DFT results

HSE06 hybrid DFT predicts that Na2CdSnS4 (space group C2, no. 5) has a formation energy per atom of -0.90 eV per atom.

In the lab, Rb2S (Fm-3m) shows a formation enthalpy of -1.2 eV/atom (298 K). B3LYP gives cubic Rb2S a formation energy per atom of -1.21 eV per atom.

Experimentally, LaRh (Cmcm) has a formation enthalpy of -113 kJ/mol (298 K, high temperature calorimetry). HSE06 hybrid DFT predicts that LaRh (space group Cmcm, no. 63) has a formation energy per atom of -0.87 eV per atom.

r2SCAN-L predicts that TlBiTe2 (space group R-3m, no. 166) has a formation energy per atom of -0.37 eV per atom.

DFT (PBE) predicts that fluorite-type AuGa2 has a formation energy per atom of -0.24 eV per atom.

Experiment gives MnSiO3 (P-1) a formation enthalpy of -2.738 eV/atom (298 K). r2SCAN+U gives MnSiO3 (space group P21/c) a formation energy per atom of -2.71 eV per atom.

r2SCAN0 predicts that chalcopyrite CuGaS2 has a formation energy per atom of -0.83 eV per atom.

In the lab, RhGa (Pm-3m) shows a formation enthalpy of -146 kJ/mol (give or take 0.024, by direct synthesis calorimetry). DFT (PBEsol) gives B2 RhGa a formation energy per atom of -0.70 eV per atom.

Experimentally, VOCl (Pmmn) has a formation enthalpy of -600 kJ/mol (298.15 K). r2SCAN+D3 predicts that VOCl (space group Pmmn, no. 59) has a formation energy per atom of -2.22 eV per atom.

optB88-vdW gives CrB-type ScSi a formation energy per atom of -0.82 eV per atom.

HSE06 hybrid DFT predicts that MgCu2-type TmPt2 has a formation energy per atom of -1.22 eV per atom.

r2SCAN meta-GGA predicts that olivine-type Mg2GeSe4 has a formation energy per atom of -0.99 eV per atom.

r2SCAN+rVV10, corrected for spin-orbit coupling predicts that cubic BaSnO3 (space group Pm-3m) has a formation energy per atom of -2.55 eV per atom.

r2SCAN meta-GGA predicts that CsPbI2Br (space group Pnma, no. 62) has a formation energy per atom of -1.29 eV per atom.

LAK gives hexagonal FeGe (space group P6/mmm, no. 191) a formation energy per atom of 0.15 eV per atom.

As measured, In4Te3 (Pnnm) has a formation enthalpy of -235.5 kJ/mol (powder, 298.15 K, bomb calorimetry of the reaction with Te to InTe). revPBE+D3 gives In4Te3 (space group Pnnm) a formation energy per atom of -0.24 eV per atom.